{"compound": "Ag2Mn(CO3)2", "space_group": "R-3, no. 148", "method": "r2SCAN+U+rVV10", "largest atomic moment [μB]": 4.27, "magnetisation [T]": 0.00, "lead of parallel spins over the best other order [meV per magnetic atom]": -6}
{"compound": "SrCa3Mn8O16", "space_group": "Pmn21", "method": "r2SCAN+U", "density [g/cm³]": 4.84, "energy above competing phases [meV/atom]": 52}
{"compound": "Li4Mn9O20 (lithium manganese oxide)", "space_group": "P-1, no. 2", "method": "r2SCAN+U", "shear modulus [GPa]": 52, "Young's modulus [GPa]": 129}
{"compound": "CoB (cobalt boride)", "space_group": "Pnma, no. 62", "system": "H interstitial defect", "method": "DFT-r2SCAN", "binding energy of one added H atom [eV]": -1.25, "volume that one added H atom takes up [Å³]": 2.6, "change of the cell's net moment with one H atom added [μB]": 0.00}
{"compound": "rutile (TiO2)", "measured": "volume = 10.38 Å³/atom (diffraction)", "method": "DFT-PBEsol", "volume [Å³/atom]": 10}
{"compound": "Zr2AlGeSi2", "space_group": "Amm2", "system": "(111) surface", "method": "DFT-r2SCAN", "surface energy [J/m2]": 1.6}
{"compound": "La2WO6 (lanthanum tungsten oxide)", "space_group": "P-62c, no. 190", "method": "r2SCAN+U", "shear modulus [GPa]": 55, "Young's modulus [GPa]": 144}
{"compound": "La12CoNi9Ir2Al12", "space_group": "P31m, no. 157", "method": "r2SCAN+rVV10", "density [g/cm³]": 6.86, "energy above competing phases [meV/atom]": 51, "cohesive energy [eV/atom]": 4.97, "states at Fermi level [per eV per atom]": 0.57}
{"compound": "Hg9Zn11Se16S4", "space_group": "I-4, no. 82", "method": "r2SCAN+rVV10", "density [g/cm³]": 6.67, "energy above competing phases [meV/atom]": 35, "cohesive energy [eV/atom]": 2.58}
{"compound": "Pt3Al", "space_group": "Pm-3m", "method": "DFT-r2SCAN", "volume [Å³/atom]": 15}
{"compound": "FeAs2O4", "space_group": "P4_2/mbc, no. 135", "method": "r2SCAN+U+rVV10", "density [g/cm³]": 4.46, "energy above competing phases [meV/atom]": 2}
{"compound": "Ca2Pt3O8 (calcium platinum oxide)", "space_group": "R-3m, no. 166", "measured": "volume = 13.13 Å³/atom (diffraction)", "method": "DFT-r2SCAN", "volume [Å³/atom]": 13}
{"compound": "Zr4W3Re5", "space_group": "R-3m", "system": "(01-15) surface", "method": "DFT-r2SCAN", "surface energy [J/m2]": 3.0}
{"compound": "(HCl)(PF5)7", "space_group": "Amm2, no. 38", "method": "DD-r2SCANH", "calculated band gap [eV]": 11.3}
{"compound": "Na2Nb2MoO6 (sodium niobium molybdenum oxide)", "space_group": "C222_1, no. 20", "method": "DFT-r2SCAN", "magnetic moment [μB/atom]": 0.0}
{"compound": "Mg25SnSe27 (magnesium tin selenide)", "space_group": "Imm2, no. 44", "method": "DFT-HSE06", "calculated band gap [eV]": 1.0}